DFT results

As measured, Ru (P63/mmc) has a shear modulus of 172.6 GPa. As measured, Ru (hcp, P63/mmc) has a Young's modulus of 432 GPa and a Poisson's ratio of 0.25. Calculations on face-centered cubic Ru with MACE-MPA-0 (machine-learned potential) yield a G_H of 214.7 GPa, a Young's modulus (Voigt–Reuss–Hill average) of 527.0 GPa, an elastic stiffness constant C11 of 524.2 GPa, an elastic stiffness constant C12 of 220.5 GPa, an elastic stiffness constant C44 of 270.8 GPa and a Poisson's ratio (Voigt–Reuss–Hill average) of 0.227.
When Si (Fd-3m) is measured, the shear modulus is 66.5 GPa, the Young's modulus is 162 GPa, the C11 is 166 GPa (diamond, single crystal, pure), the C12 is 64 GPa (cubic, single crystal, 298 K, adiabatic) and the C44 is 79.6 GPa (single crystal, 298 K, adiabatic). With GGA-PBE, we obtain for diamond cubic Si (Fd3̄m) a G_H of 62.67 GPa, a Young's modulus (Voigt–Reuss–Hill average) of 152.2 GPa, an elastic stiffness constant C11 of 153.1 GPa, an elastic stiffness constant C12 of 56.78 GPa and an elastic stiffness constant C44 of 74.74 GPa.
Calculations on rhombohedral GaY₃N₄ (R3̄m) with r²SCAN yield a G_H of 68.60 GPa, a Young's modulus (Voigt–Reuss–Hill average) of 182.2 GPa, an elastic stiffness constant C11 of 301.3 GPa, an elastic stiffness constant C12 of 139.4 GPa and an elastic stiffness constant C13 of 90.62 GPa.
Calculations on AgLiTaNbO6 (R3) with SevenNet-l3i5+D3(BJ) (machine-learned potential) yield a G_H of 23.89 GPa, a Young's modulus (Voigt–Reuss–Hill average) of 65.54 GPa, an elastic stiffness constant C11 of 201.2 GPa, an elastic stiffness constant C12 of 125.2 GPa, an elastic stiffness constant C13 of 38.25 GPa and an elastic stiffness constant C33 of 83.34 GPa.
Calculations on NaCl-type ScC with PET-MAD-S 1.6 (machine-learned potential) yield a G_H of 75.47 GPa, a Young's modulus (Voigt–Reuss–Hill average) of 195.4 GPa, an elastic stiffness constant C11 of 311.3 GPa, an elastic stiffness constant C12 of 82.14 GPa, an elastic stiffness constant C44 of 56.71 GPa and a Poisson's ratio (Voigt–Reuss–Hill average) of 0.295.
Calculations on HfRuSi (F-43m) with SevenNet-l3i5 (machine-learned potential) yield a G_H of 20.45 GPa, a Young's modulus (Voigt–Reuss–Hill average) of 57.82 GPa, an elastic stiffness constant C11 of 167.0 GPa, an elastic stiffness constant C12 of 84.37 GPa, an elastic stiffness constant C44 of 12.23 GPa and a Poisson's ratio (Voigt–Reuss–Hill average) of 0.414.
With SevenNet-l3i5 (machine-learned potential), we obtain for PdNi5 (P-6m2) a G_H of 67.52 GPa, a Young's modulus (Voigt–Reuss–Hill average) of 183.9 GPa, an elastic stiffness constant C11 of 316.4 GPa, an elastic stiffness constant C12 of 194.9 GPa, an elastic stiffness constant C13 of 150.8 GPa and an elastic stiffness constant C33 of 369.5 GPa.
Calculations on NiAg3 (Pm-3m) (on the lattice of PtAg3) with EAM (force field) yield a G_H of 39.91 GPa, a Young's modulus (Voigt–Reuss–Hill average) of 107.5 GPa, an elastic stiffness constant C11 of 146.8 GPa, an elastic stiffness constant C12 of 102.1 GPa, an elastic stiffness constant C44 of 58.76 GPa and a Poisson's ratio (Voigt–Reuss–Hill average) of 0.347.
With MACE-MPA-0 (machine-learned potential), we obtain for monoclinic IrTaO₄ (P2₁/c) a G_H of 91.30 GPa and a Young's modulus (Voigt–Reuss–Hill average) of 245.4 GPa.
Calculations on tetragonal CoMnCa₂O₆ (P4/mmm) with PET-OMat-S (machine-learned potential) yield a G_H of 46.90 GPa, a Young's modulus (Voigt–Reuss–Hill average) of 124.3 GPa, an elastic stiffness constant C11 of 201.4 GPa, an elastic stiffness constant C12 of 45.23 GPa, an elastic stiffness constant C13 of 93.10 GPa and an elastic stiffness constant C33 of 216.8 GPa.
Calculations on tetragonal Pt₂PbS₂Te (P4̄m2) with PET-OMAD-S (machine-learned potential) yield a G_H of 10.67 GPa, a Young's modulus (Voigt–Reuss–Hill average) of 29.93 GPa, an elastic stiffness constant C11 of 84.44 GPa, an elastic stiffness constant C12 of 19.38 GPa, an elastic stiffness constant C13 of 42.88 GPa and an elastic stiffness constant C33 of 93.18 GPa.
With DFT-LDA, we obtain for orthorhombic NbTaN₂ (Imm2) a G_H of 268.4 GPa, a Young's modulus (Voigt–Reuss–Hill average) of 647.2 GPa, a Poisson's ratio (Voigt–Reuss–Hill average) of 0.206, a polycrystalline P-wave velocity of 7.793 km s⁻¹ and a transverse elastic wave velocity in the polycrystal of 4.744 km s⁻¹.
When TaCrO4 (alloy, P42/mnm) is measured, the shear modulus is 107 GPa and the Young's modulus is 268 GPa. Calculations on orthorhombic TaCrO₄ (Cmcm) with SevenNet-0 (machine-learned potential) yield a G_H of 34.65 GPa, a Young's modulus (Voigt–Reuss–Hill average) of 91.96 GPa, a Poisson's ratio (Voigt–Reuss–Hill average) of 0.327, a polycrystalline P-wave velocity of 4.665 km s⁻¹, a transverse elastic wave velocity in the polycrystal of 2.366 km s⁻¹ and a Θ_D (elastic) of 333.5 K.
With PET-OMat-S (machine-learned potential), we obtain for tetragonal GeSi₉ (I4̄) a G_H of 59.11 GPa, a Young's modulus (Voigt–Reuss–Hill average) of 143.8 GPa, an elastic stiffness constant C11 of 153.7 GPa, an elastic stiffness constant C12 of 44.85 GPa, an elastic stiffness constant C13 of 54.68 GPa and an elastic stiffness constant C33 of 144.5 GPa.
Calculations on rhombohedral GaSc₂Y₂N₅ (R3m) with SevenNet-l3i5 (machine-learned potential) yield a G_H of 90.99 GPa, a Young's modulus (Voigt–Reuss–Hill average) of 234.6 GPa, an elastic stiffness constant C11 of 312.4 GPa, an elastic stiffness constant C12 of 133.9 GPa, an elastic stiffness constant C13 of 107.3 GPa and an elastic stiffness constant C33 of 345.4 GPa.
Calculations on monoclinic YGaN₂ (Cm) with PET-OMAD-S (machine-learned potential) yield a G_H of 45.41 GPa, a Young's modulus (Voigt–Reuss–Hill average) of 122.5 GPa, a Poisson's ratio (Voigt–Reuss–Hill average) of 0.349, a polycrystalline P-wave velocity of 5.968 km s⁻¹, a transverse elastic wave velocity in the polycrystal of 2.875 km s⁻¹ and a Θ_D (elastic) of 398.3 K.